DFT results

crystal; symmetry; system; lab value; functional; remark; result
manganese mononitride (MnN); No. 119; (001)-plane biaxial strain: -1.5%; -; DFT (PBE); -; "length of lattice vector a 2.989 angstrom; unit-cell edge length c 4.411 angstrom; theoretical density 5.811 g/cm³; mean distance to the closest neighbouring atom 1.857 angstrom; shortest bond length from Mn to its first coordination sphere 1.857 angstrom; longest center-to-vertex distance in the Mn coordination polyhedron 1.857 angstrom"
ordered ScHf₂.₅Zr₀.₅N; No. 38; (100)-plane biaxial strain: -2.25%; -; DFT (PBEsol); -; "D(E) averaged from about 0.2 eV below to about 0.2 eV above E_F 0.653 states/eV per atom; elastic strain energy 16.60 meV/atom; average in-plane stress (tensile positive) -6.705 GPa"
TaVRe; Imma; -; -; DFT (PBEsol); -; D(E) averaged from about 0.2 eV below to about 0.2 eV above E_F 0.889 states/eV per atom
Ga₂NP; No. 156; -; -; r2SCAN meta-GGA; -; volume 16 A^3/atom
ordered Cd₀.₂Hg₀.₈S; No. 160; -; -; DFT (PBEsol); -; "length of lattice vector a 4.150 angstrom; unit-cell edge length c 50.74 angstrom; theoretical density 7.077 g/cm³; mean distance to the closest neighbouring atom 2.538 angstrom; shortest bond length from S to its first coordination sphere 2.527 angstrom; longest center-to-vertex distance in the S coordination polyhedron 2.547 angstrom"
tungsten telluride (WTe₂); -; 2D form, uniaxially strained by -3% along a shortest lattice vector; -; DFT (PBE); -; "directionally averaged hole effective mass (harmonic mean) 0.435 m₀; elastic strain energy 9.911 meV/atom; uniaxial membrane stress (negative in compression) -3.024 N/m"
La2YLuO6; P3m1; -1.5% biaxial strain in the (0001) plane; -; DFT (PBE); -; volume 15 A^3/atom
Ba₃PdCrO₆; No. 15; -; -; PBE+U; -; maximum spin magnetic moment on a single atom 3.660 μB
Ge3C2; Imm2; at 8 GPa; -; rev-vdW-DF2; -; "longest center-to-vertex distance in the C coordination polyhedron 1.926 angstrom; relative change in volume ΔV/V_0 -6.590 %"
LaNiSnH₂; No. 194; +3% [0001] uniaxial strain; -; PET-OMat-S (machine-learned potential); -; "elastic strain energy 2.356 meV/atom; uniaxial stress (+ tensile, − compressive) 1.359 GPa"
Cd₂Bi₂Se₅; No. 164; -; -; r²SCAN+rVV10; doubtful: it includes the strain energy of another functional's geometry; E_f -0.5 eV/atom
A15 vanadium-gallium; No. 223; -; -; DFT (PBEsol); -; "D(E) averaged from about 0.2 eV below to about 0.2 eV above E_F 1.917 states/eV per atom; spin polarisation of the electronic states near the Fermi level -0.76 %; maximum spin magnetic moment on a single atom 0.043 μB"
SiGe; Cm; -; -; Tersoff (force field); -; "Voigt–Reuss–Hill shear modulus 55.88 GPa; E_Hill 137.8 GPa"
HfVSiGeTe₈; -; 2D form; -; DFT (PBE); -; maximum spin magnetic moment on a single atom 1.204 μB
LuCrO3; Pnma; at 6 GPa; -; PET-OMat-S+D3(BJ) (machine-learned potential); not the ground state; volume 10 A^3/atom
InVP₂I₂; No. 187; (0001)-plane biaxial strain: +0.5%; -; PBE+D3(BJ); -; (0001) out-of-plane strain -0.119 %
GaAlNAs; R3m; +1% uniaxial strain along [0001]; -; PBE+D3(BJ); -; calculated E_gap 0.0 eV
GeSi5N8; Pm; -; -; revTPSS; -; calculated E_gap 4.0 eV
InGa₅P₃As₃; No. 6; -; -; r2SCAN meta-GGA; -; calculated E_gap 1.3 eV
BaMoO2S; P4/mmm; on the lattice of SrMoO2S; -; DFT (PBEsol); -; "mean distance to the closest neighbouring atom 2.237 angstrom; ⟨d⟩ from the Ba site to its 12 NNs 3.025 angstrom"
LiAgTe; No. 216; -; -; DFT (PBE); -; calculated E_g^dir 0.800 eV
cubic lanthanum aluminum oxide; No. 221; (110)-plane biaxial strain: +3%; unstrained LaAlO3 (perovskite, R-3c): band gap = 5.6 eV; HSE06@PBE; -; calculated E_g^dir 4.952 eV
YLuSc₂In₂N₆; No. 5; 2 GPa; -; DFT (PBE); -; volume 13 A^3/atom
ordered IrGe₀.₅Si₀.₅; No. 4; -; -; DFT (PBE); -; ⟨d⟩ from the Ir site to its 13 NNs 2.793 angstrom
MgScInC; P-6m2; -; -; SevenNet-l3i5 (machine-learned potential); -; volume 19 A^3/atom
indium monotelluride (InTe); No. 194; -; InTe (P63/mmc): band gap = 2.1 eV (film, 1 layer, scanning tunnelling spectroscopy); HSE06 hybrid DFT; -; calculated E_gap 0.8 eV
CdC12; -; sheet; -; rev-vdW-DF2; -; WF 4.5 eV
La₂YAl₃O₉; No. 123; (001)-plane biaxial strain: +0.75%; -; r2SCAN meta-GGA; -; effective mass of electrons 0.54 m₀
bismuth(III) arsenate (BiAsO₄); No. 88; (001)-plane biaxial strain: +2%; -; DFT (PBE); -; "directionally averaged hole effective mass (harmonic mean) 1.148 m₀; elastic strain energy 6.642 meV/atom; average in-plane stress (tensile positive) 4.142 GPa"
Hf4Ti2C3N3; Pm; +4.5% shear strain between [001] and [010]; -; TPSS; -; D(E) averaged from about 0.4 eV below to about 0.4 eV above E_F 0.268 states/eV per atom
Mo₃Mn₃IrPt; No. 6; -; -; PET-OMat-S (machine-learned potential); -; volume 14 A^3/atom
carbon dioxide (CO₂); No. 180; -; -; r2SCAN meta-GGA; -; effective mass of electrons 1.22 m₀